rhombohedral ordered GeS0.6Se0.4 [R-3m] | r2SCAN | E_form: -0.14 eV atom⁻¹
trigonal InSiCN [P3m1] | WC | volume per atom: 12.5 A^3/atom
monoclinic ordered GaSe0.75S0.25 [Cm] | HSE06+D3(BJ) | computed E_g (direct): 1.965 eV
Cu2GaAlSe4 [I-42m] | r2SCAN | volume per atom: 21.7 A^3/atom
rhombohedral ordered HgSe0.2Te0.8 [R3m] | r2SCAN | volume per atom: 34.3 A^3/atom
orthorhombic WTiSiN [Pmm2] | r2SCAN+D3(BJ)-ATM | E_form: -0.51 eV atom⁻¹
trigonal SrCd2N2 [P-3m1] | PBEsol | isotropic shear modulus μ (Hill approximation): 54.22 GPa | Hill-averaged Young's modulus: 137.5 GPa | c11: 177.3 GPa | c12: 59.13 GPa | c13: 69.75 GPa | c33: 138.6 GPa
BaGa [R-3m], +1.5% uniaxial strain along [11-20] | HSE06 | strain energy: 0.585 meV per atom | tension-positive uniaxial stress: 0.700 GPa
tetragonal Zr3GeO8 [I-42m], shear strain of +1.5% between the [001] and [110] directions | r2SCAN | strain energy: 0.218 meV per atom | τ: 0.428 GPa
trigonal LiRhTe2 [P-3m1] | r2SCAN (remark: doubtful) | unit cell dimension c: 6.061 angstrom
rhombohedral SrIn2P2 [R-3m] | PBEsol (remark: doubtful: the gap is so narrow that the bands may be inverted) | directionally averaged hole effective mass (harmonic mean): 0.069 m₀
Pb2FeNbO6 [Fm-3m] | HSE06 (remark: not the ground state; doubtful: two programs disagree under PBEsol) | volume per atom: 12.7 A^3/atom
RhNiZn2 [I4/mmm] | PBEsol | average DOS within approximately ±0.4 eV of the Fermi level: 0.435 states/eV per atom
orthorhombic Hf4CN3 [Cmmm] | r2SCAN | average DOS within approximately ±0.2 eV of the Fermi level: 0.260 states/eV per atom
Nb2RuMo [Pmmm] | r2SCAN | crystal density: 9.826 g/cm3 | average nearest-neighbour interatomic distance: 2.724 angstrom | a-axis lattice constant: 3.182 angstrom | b: 4.422 angstrom | unit cell dimension c: 4.598 angstrom | mean distance d_avg of the 8 nearest atoms from the Ru site: 2.760 angstrom
trigonal Zr5VN6 [P-3m1] | PBEsol (remark: not the ground state; doubtful) | average DOS within approximately ±0.4 eV of the Fermi level: 0.467 states/eV per atom | isotropic shear modulus μ (Hill approximation): 155.1 GPa | Hill-averaged Young's modulus: 391.6 GPa | c11: 461.6 GPa | c12: 165.9 GPa | c13: 193.7 GPa
VNi3 [Fmmm] | PBEsol | average DOS within approximately ±0.4 eV of the Fermi level: 0.824 states/eV per atom | highest zone-center phonon frequency of the computed cell: 299.8 cm-1
tetragonal TiTa2W [P4/mmm] | r2SCAN | crystal density: 14.31 g/cm3 | average nearest-neighbour interatomic distance: 2.796 angstrom | a-axis lattice constant: 3.235 angstrom | unit cell dimension c: 6.582 angstrom | mean distance d_avg of the 8 nearest atoms from the W site: 2.773 angstrom
orthorhombic GeO2 [Ibam], pressurized to 6 GPa | PET-MAD-S 1.6+D3(BJ) (machine-learned potential) | volume per atom: 11.7 A^3/atom; vs expt.: GeO2 (P42/mnm) at ambient pressure: volume = 9.26 Å³/atom (diffraction)
hexagonal Cu3Sn [P63/mmc], shear strain of +2.25% between the [1-100] and [11-20] directions | HSE06 | average DOS within approximately ±0.2 eV of the Fermi level: 0.195 states/eV per atom | strain energy: 0.246 meV per atom | τ: 0.479 GPa
SnGe [Pmm2] | r2SCAN (remark: metallic, and in good metals electrons carry most of the heat; the lattice part leaves out scattering by electrons, so may be too high) | wavenumber of the lowest-lying optical phonon at the Brillouin zone centre (negative if imaginary): 43.97 cm-1 | mean phonon thermal conductivity κ_ph at a temperature of 300 K: 19.28 W/m-K | average κ_L at room temperature (isotopically pure): 20.63 W/m-K
Pb3Se4 [Pbam] | r2SCAN | wavenumber of the lowest-lying optical phonon at the Brillouin zone centre (negative if imaginary): 17.12 cm-1
tetragonal Zr3Pt4Sb4 [I-42m] | GLLB-SC | computed E_g (direct): 1.876 eV
hexagonal ordered Al0.25Ga0.75OF [P-6m2] | PBEsol | static ε_r: 11.0
wurtzite-derived Zn2PN3, +2% strain applied along the [100] axis | PET-OMat-S (machine-learned potential) | strain energy: 3.242 meV per atom | tension-positive uniaxial stress: 4.827 GPa
trigonal HgMg2SSe2 [P3m1] | HSE06 | computed E_g (direct): 1.509 eV | directionally averaged hole effective mass (harmonic mean): 0.340 m₀
TaMo2N [C2/m] | PBEsol (remark: without LO-TO splitting) | maximum zone-center phonon frequency (no LO-TO splitting): 670 cm-1
tetragonal TiTaIn2 [P4/mmm] | PBEsol+SOC | computed electronic band gap: 0.00 eV
hexagonal Nb2Ni [P63/mmc] | r2SCAN (remark: without LO-TO splitting) | maximum zone-center phonon frequency (no LO-TO splitting): 210 cm-1
monoclinic TaReMoP3 [Cm] | MS-PBEl (remark: doubtful: it includes the strain energy of another functional's geometry) | E_form: -0.50 eV atom⁻¹
SrAgSn [P63/mmc] | MACE-MPA-0 (machine-learned potential) | E_form: -0.49 eV atom⁻¹
tetragonal SrZn2AlSi [I4mm] | PET-OMat-S (machine-learned potential) | E_form: -0.30 eV atom⁻¹